Computed values

[r²SCAN] lithium azide (space group I4̄m2): magnetic moment = 0.0 μB/atom
[HSE06] aluminum nitride (space group Fm3̄m): magnetic moment = 0.0 μB/atom
[LDA] La₄Yb (space group R3̄m): magnetic moment = 0.0 μB/atom
[r²SCAN] NbNiTe₂ (space group Pmna): magnetic moment = 0.0 μB/atom
[r²SCAN] NaCrSe2 (space group R-3m) (remark: the magnetic order is undecided): magnetic moment = 0.8 μB/atom [lab value: saturation moment per atom = 0.75 μB (single crystal, in a saturating field, 2 K, SQUID magnetometry)]
[r²SCAN] CaAg5P (space group I4/mmm): magnetic moment = 0.0 μB/atom
[r2SCAN+rVV10] Tl₄SnTeBr₄ (space group R3m): magnetic moment = 0.0 μB/atom
[HSE06] Sr₂HgS₃ (space group C2/m): magnetic moment = 0.0 μB/atom
[r²SCAN] NaAgBr₂ (space group P4/mmm): magnetic moment = 0.0 μB/atom
[HSE06+D3] LiMgAs (space group Pnma): magnetic moment = 0.0 μB/atom
[HSE06] Ba₃SeS₂ (space group P3̄m1): magnetic moment = 0.0 μB/atom
[PBEsol] Ca₃Rh₂H₉ (space group P3̄m1): magnetic moment = 0.0 μB/atom
[HSE06+D3] CaCuTeI (space group P3̄m1): magnetic moment = 0.0 μB/atom
[r2SCAN+rVV10] Sr₄PtSe₃ (space group Pm3̄m): magnetic moment = 0.0 μB/atom
[r²SCAN] CHPO (space group Pmn2₁): magnetic moment = 0.0 μB/atom
[r²SCAN] ScGa₂ (space group Imma): magnetic moment = 0.0 μB/atom
[r²SCAN] ZnGa₂SiN₄ (space group Pmn2₁): magnetic moment = 0.0 μB/atom
[r2SCAN+rVV10] K2Cu7Te6 (space group R32): magnetic moment = 0.0 μB/atom
[r²SCAN] Ti₃O₄F₄ (space group Cmmm): magnetic moment = 0.0 μB/atom
[r²SCAN] Tc₅ZnGa₃Si₆ (space group Cc): magnetic moment = 0.0 μB/atom
[r²SCAN] Li₂HgB₂ (space group R3̄m): magnetic moment = 0.0 μB/atom
[r2SCAN+D4] HgICl (space group Pmc2₁): magnetic moment = 0.0 μB/atom
[r²SCAN] K₂(IO₃)(NO₃) (space group R3): magnetic moment = 0.0 μB/atom
[r²SCAN] matlockite (lead chlorofluoride) (space group P4/nmm): magnetic moment = 0.0 μB/atom